- monoclinic tungsten diarsenide [C2/m], under uniaxial strain of +3% in the [010] direction: r²SCAN length of lattice vector a 9.038 Å, b-axis length 3.449 Å, unit-cell edge length c 7.646 Å, ρ 10.69 g/cm^3, average nearest-neighbor distance 2.550 Å, smallest first-neighbour distance of tungsten 2.579 Å [expt.: WAs2 (C2/m): a = 9.085, b = 3.318, c = 7.69 Å (powder, X-ray diffraction, on the paper's own axes)]
- tetragonal tantalum ruthenium silicide (TaRu5Si4) [P4/mmm], under biaxial strain of +1.5% in the (110) plane: SevenNet-0 (machine-learned potential) (remark: without LO-TO splitting) maximum zone-center phonon frequency (no LO-TO splitting) 343 cm-1
- hcp cadmium [P6_3/mmc], pressure: 6 GPa: r2SCAN+SOC volume per atom 19.6 Å3/atom [expt.: Cd (P63/mmc) at ambient pressure: volume = 21.59 Å³/atom (diffraction)]
- TaVS5 [P-1]: HSE06 calculated VBM–CBM gap 0.00 eV
- hexagonal Hf4AgN2S [P-6m2]: PET-OMat-S (machine-learned potential) formation energy from the elements -1.24 eV atom⁻¹
- trigonal Lu3As2S [P-3m1]: LDA volume per atom 20.4 Å3/atom
- monoclinic indium gallium aluminum nitride (InGaAlN3) [Cm]: r²SCAN calculated VBM–CBM gap 1.68 eV
- tetragonal intermetallic NbNi6Sn [P4/mmm]: PBEsol calculated VBM–CBM gap 0.00 eV
- orthorhombic intermetallic CaLaPdZn2 [Imm2], under biaxial strain of +1.2% in the (100) plane: HSE06 frequency of the lowest Γ-point optical mode (negative values denote imaginary frequencies) 71.54 cm-1
- orthorhombic intermetallic Ba3Sr3Zn2 [Immm]: PBEsol calculated VBM–CBM gap 0.00 eV
- β-molybdenum digermanide [I4/mmm]: LDA+SOC electronic DOS in a window of about ±0.2 eV centered on the Fermi energy 0.248 states/eV per atom, mean carrier speed at the Fermi energy 3.845 10⁵ m/s
- cubic magnesium cadmium oxide (MgCd3O4) [P-43m], [110] axis strained by +1.5%, remaining dimensions unchanged: TPSS calculated smallest valence-to-conduction band gap at the same k-point 0.503 eV
- monoclinic calcium pyroantimonate [C2/m]: PBEsol (remark: without LO-TO splitting) maximum zone-center phonon frequency (no LO-TO splitting) 818 cm-1
- infinite-layer CaCuO2, under uniaxial strain of +1.5% in the [110] direction: LDA volume per atom 11.1 Å3/atom
- CsKBr2 [R-3m]: r²SCAN static dielectric constant κ 5.1
- tetragonal scandium zirconium indium oxide (Sc2ZrInO) [P4/mmm]: MACE-MPA-0 (machine-learned potential) volume per atom 18.2 Å3/atom